When MnCoPtNi in Pmmm (+3% biaxial strain in the (001) plane) is calculated with PET-OMat-S (machine-learned potential), the average volume per atom is 12.9 Å³ per atom. When Hf2Mo2CN3 in P-6m2 (+1.5% uniaxial strain along [11-20]) is calculated with GGA-PBEsol, the unit-cell parameter a is 2.978 Å, the lattice parameter c is 11.32 Å, the crystallographic density D_x is 11.42 g/cm3, the average nearest-neighbor distance is 2.223 Å, the minimum first-shell coordination distance d_min of Hf is 2.239 Å and the longest center-to-vertex distance in the Hf coordination polyhedron is 2.255 Å. When Fe3PtNi2 in No. 123 is calculated with GGA-PBEsol, the electronic density of states near the Fermi level (within about 0.2 eV) is 0.706 states/eV per atom, the near-E_F spin polarization is -51.20 % and the maximum local spin moment is 2.711 μB. We ran GW (G0W0 from LDA) on ordered ZnSe0.5Te0.5 in No. 156 (at p = 8 GPa) and found that its theoretical E_gap is 1.48 eV. When ZnSe0.5Te0.5 (alloy, F-43m) at ambient pressure is measured, the band gap is 2.3 eV. We ran Stillinger-Weber (force field) on Cd3HgZn2S6 in No. 8 (+2.4% strain along [100], no Poisson relaxation) and found that its E(ε) − E(0) is 4.377 meV/atom and its axial stress under uniaxial loading (tensile positive) is 2.562 GPa. We ran GFN1-xTB (tight binding) on germanium carbide in No. 8 (uniaxially strained by +2.4% along [010]) and found that its electronic density of states near the Fermi level (within about 0.2 eV) is 0.178 states/eV per atom, its E(ε) − E(0) is 5.538 meV/atom and its axial stress under uniaxial loading (tensile positive) is 5.464 GPa. We ran GGA-PBEsol on BaNiSe2 in No. 166 ((0001)-plane biaxial strain: +2%) and found that its average volume per atom is 23.9 Å³ per atom. When Pb2TiSnO6 in No. 25 ((010)-plane biaxial strain: +0.5%) is calculated with GGA-PBE, the longest center-to-vertex distance in the O coordination polyhedron is 2.267 Å and the strain perpendicular to the (010) plane is -0.354 %. We ran PBE+D3 on PbCd4S4Se in No. 119 ((100)-plane biaxial strain: -1.5%) and found that its hole eff. mass (directional harmonic avg.) is 1.419 m₀. We ran GGA-PBE on NiAs-type rhodium monotelluride and found that its average volume per atom is 21.0 Å³ per atom. Experiment gives it a volume of 19.51 Å³/atom (diffraction). We ran r2SCAN+D3(BJ) on phosphorus tribromide in No. 173 and found that its K_0 is 8 GPa. We ran DFT-LDA on LiCo6P4 in No. 187 ((11-20)-plane biaxial strain: -3%) and found that its electronic density of states near the Fermi level (within about 0.4 eV) is 0.577 states/eV per atom. We ran PBE+D3(BJ) on ordered Hf0.5Ti0.5I4 in No. 3 and found that its I-site bond distance averaged over the first neighbor shell is 2.805 Å. When L12 AuCu3 in Pm-3m (+3% uniaxial strain along [001]) is calculated with GGA-PBEsol, the theoretical E_gap is 0.00 eV. As measured, unstrained AuCu3 (Pm-3m) has a band gap of 0 eV (a metal, no gap). When ordered GaP0.5Sb0.5 in No. 123 is calculated with GGA-PBE, the electronic density of states near the Fermi level (within about 0.2 eV) is 0.566 states/eV per atom. When Hf3WSi2 in No. 5 (in the Ta3WSi2 lattice) is calculated with DFT-LDA, the electronic density of states near the Fermi level (within about 0.4 eV) is 0.509 states/eV per atom.